First-principles data

* Cu3Mo2O10 (space group P2_1/c, No. 14): a test of r2SCAN+U's magnetic order (no splitting calculated) (remark: not an altermagnet, but too close in energy to one to be ranked) mean AM spin splitting at the HSE06 level 0.000 eV
* CuSiO3 (space group Pmma, No. 51): r2SCAN+U formation energy -2.16 eV per atom
* Cs4NaPbNS3 (space group P1, No. 1): DFT-HSE06 formation energy -0.86 eV per atom
* HfTi3Fe2Pd3Sn4 (space group P4_2mc, No. 105), double counting: fixed, bands: r2scan, kelvin: 600: r2SCAN+DMFT at 600 K with a fixed double counting minimum of the magnetic-ion character at the VBM and at the CBM (DMFT, 0 if gapless or if the gap is set by a wide band) 0.00 %
* CuO (space group C2/c): DFT-HSE06 volume 10.1 Å³/atom [experiment: CuO (Cc): volume = 10.16 Å³/atom (diffraction)]
* LiMn2Ge (space group Fm-3m, No. 225): DFT-r2SCAN ρ 5.63 g/cm3, formation energy ΔEcp relative to the most competing phases 90 meV atom⁻¹, atomisation energy per atom 3.15 eV per atom, electronic DOS g(EF) 0.32 per eV per atom
* ScHfPt6 (space group R-3m, No. 166): DFT-r2SCAN volume 15.9 Å³/atom
* BiTaSe4 (space group P-1): r2SCAN+rVV10 volume 26.9 Å³/atom
* Ga2HfO3 (space group P2_1/c, No. 14): DFT-r2SCAN ρ 7.19 g/cm3, formation energy ΔEcp relative to the most competing phases 59 meV atom⁻¹, atomisation energy per atom 5.86 eV per atom, electronic DOS g(EF) 0.05 per eV per atom
* Ru2Cu4Si (space group Cmc21): DFT-r2SCAN formation energy -0.12 eV per atom
* CrTiMoO6 (space group P2_1/c, No. 14): r2SCAN+U computed band gap 1.01 eV
* LiCd2InTe4 (101) (space group I-42m, No. 121): DFT-r2SCAN surface energy 0.35 J/m2